First-principles data

chlorogermane [Cmc2_1, No. 36], at 1 GPa by LDA => CBM effective mass 0.52 m_0
half-Heusler TiPtGe [F-43m], -1.2% biaxial strain in the (110) plane by MS2 (remark: doubtful) => CBM effective mass 0.57 m_0
Mg3Cd3S4Se2 [P3m1, No. 156], (0001) plane strained biaxially by -3% by HSE06 => CBM effective mass 0.21 m_0
Pb3S2Te [C2/c, No. 15] by AM05 (remark: doubtful) => CBM effective mass 0.14 m_0
sphalerite-type cadmium selenide by SCAN => CBM effective mass 0.09 m_0 [expt.: CdSe (F-43m): electron mass 0.119 m_e (film, doped, 10.5 nm, 4.2 K, cyclotron resonance)]
C6H14S5 [C2, No. 5], at 3 GPa by HSE06+D3 => CBM effective mass 1.00 m_0
ordered Cd2Ge0.5Si0.5O4 [P2/m, No. 10] by HSE06 => CBM effective mass 0.23 m_0
Pb2CaB6O12 [R-3, No. 148] by PBEsol (remark: doubtful) => CBM effective mass 1.94 m_0
C6H10Cl4N4Pt [P-1, No. 2], at 2 GPa by r2SCAN+rVV10 => CBM effective mass 2.64 m_0
BiSeI [P21/m], +1% biaxial strain in the (100) plane by rev-vdW-DF2 => CBM effective mass 0.22 m_0
Ag2MnSiSSe3 [Cm] by LDA => CBM effective mass 0.94 m_0
carbon dioxide [Pnma, No. 62] by r2SCAN+D3(BJ) => CBM effective mass 0.76 m_0
ordered Cd0.5Hg0.5S [Pna2_1, No. 33], (001) plane strained biaxially by -1.5% by PBEsol (remark: doubtful: the gap is so narrow that the bands may be inverted) => CBM effective mass 0.04 m_0
Al7As4Sb3 [R3], +2.4% uniaxial strain along [0001], other dimensions held by r2SCAN => CBM effective mass 0.33 m_0
BaAgCuSe2 (barium silver copper selenide) [Cmme, No. 67] by PBEsol (remark: doubtful) => CBM effective mass 0.44 m_0
Nb2GeO6 [C2/c, No. 15] by r2SCAN => CBM effective mass 1.46 m_0
ZrTi3O8 [Pm] by r2SCAN+rVV10 => CBM effective mass 4.48 m_0
K2SiAsP [Ima2] by PBEsol+D3 => CBM effective mass 0.70 m_0
ordered AgAl0.5Ga0.5Se2 [I-4, No. 82], (001) plane strained biaxially by -0.8% by r2SCAN => CBM effective mass 0.13 m_0
ordered Au2Cd0.5Hg0.5Br4 [Amm2, No. 38] by MN15-L => CBM effective mass 0.52 m_0
ordered AlSe0.25S0.75 [Cm, No. 8] by MGGAC (remark: doubtful) => CBM effective mass 0.48 m_0
ordered W0.5Mo0.5Se0.25Te1.75 [P3m1, No. 156], -1% [1-100] uniaxial strain by rev-vdW-DF2 (remark: doubtful) => CBM effective mass 0.84 m_0
RbNa2Ag3P2 (rubidium sodium silver phosphide) [R-3m, No. 166] by PBEsol+D3 (remark: doubtful) => CBM effective mass 0.26 m_0
ordered Mg0.5Cd0.5S0.5Te0.5 [R3m, No. 160] by r2SCAN => CBM effective mass 0.19 m_0
C2H6Zn [P21/c], at 1 GPa by rVV10 => CBM effective mass 0.68 m_0
PbZnOTe [P63mc] by PBEsol => CBM effective mass 0.30 m_0
SeOCl2 [Pca2_1, No. 29] by revTPSS => CBM effective mass 2.00 m_0
C3H12AlN [R3m, No. 160], (11-20) plane strained biaxially by +3.6% by LDA => CBM effective mass 1.76 m_0
Zn3SeTe2 [C222, No. 21], (001) plane strained biaxially by +1.5% by HLE17 => CBM effective mass 0.08 m_0
La5AgS8 (lanthanum silver sulfide) [I-4, No. 82], ε_biax = +1.6% in the (100) plane, all other strains zero by PBEsol => CBM effective mass 0.74 m_0
ordered Mg0.8Hg0.2Se [R-3m, No. 166] by vdW-DF3-opt1 (remark: doubtful: the gap is so narrow that the bands may be inverted) => CBM effective mass 0.28 m_0
Y4C3 (yttrium carbide) [I-43d, No. 220] by r2SCAN => CBM effective mass 0.23 m_0